First-principles data

Formula, Space group, System, Theory, Remark, Mean atomic volume [A^3/atom], measured
Al7P4Sb3, R3, -, r2SCAN, -, 24, -
wurtz-stannite CdCu2SiS4, -, P = 10 GPa, MACE-MPA-0 (machine-learned potential), -, 18, CdCu2SiS4 (Pmn21) at ambient pressure: volume = 19.24 Å³/atom (diffraction)
Ag3K3AsP, R3m, -, r2SCAN, -, 27, -
In2Te5 (indium telluride), I4/m, under biaxial strain of -3% in the (001) plane, PET-OMAD-S (machine-learned potential), -, 32, unstrained In2Te5 (C2/c): volume = 35.19 Å³/atom (diffraction)
BaAg2Br8 (barium silver bromide), I422, +2% axial strain in the [110] direction, r2SCAN, doubtful: it relaxed to a cell whose proportions differ from the given one's by over 8%, 34, -
ordered In0.75Al0.25As, P3m1, -, PET-OMAD-S (machine-learned potential), -, 27, -
Te3SeO12, P2, -, MACE-MPA-0 (machine-learned potential), -, 13, -
CuGeP2, I-42d, -, PBEsol, -, 18, -
Ga4AlP5, Imm2, -, r2SCAN+D3(BJ), -, 20, -
Ga5AlP6 (gallium aluminum phosphide), Pmm2, -, PBEsol, -, 20, -
CaP3, C2/m, -, PET-OMat-S (machine-learned potential), -, 21, -
WGe5C6, C222, P = 12 GPa, HSE06, -, 12, -
ScInW2N6 (scandium indium tungsten nitride), Pm, -, vdW-DF3-opt2, -, 14, -
Ba-Mg-Cu compound BaMg2Cu2, Fmmm, -, r2SCAN, -, 24, -
Zn4Au4Ca2SrBa, C2/m, -, r2SCAN, -, 24, -
Dy2AsO2, I4/mmm, -, r2SCAN, -, 18, -
ScZn2Al3, P6/mmm, -, PBEsol, -, 17, -
Pt-Ru compound PtRu3, Pm-3m, -, rSCAN, -, 14, -
BCl, P4_2/nmc, -, rVV10, -, 21, volume = 22.29 Å³/atom (diffraction)
zinc-blende CdTe, F-43m, -, PBEsol, -, 34, volume = 34.01 Å³/atom (diffraction)
GeSeSO8, Cm, -, LDA, -, 13, -
Y4Te3Se3S, C2, -, MACE-MPA-0 (machine-learned potential), -, 30, -
Cs2Li4BrCl5, I-42m, -, PET-OMAD-S (machine-learned potential), -, 25, -
ErNbAl4, F-43m, -, B3PW91, -, 18, -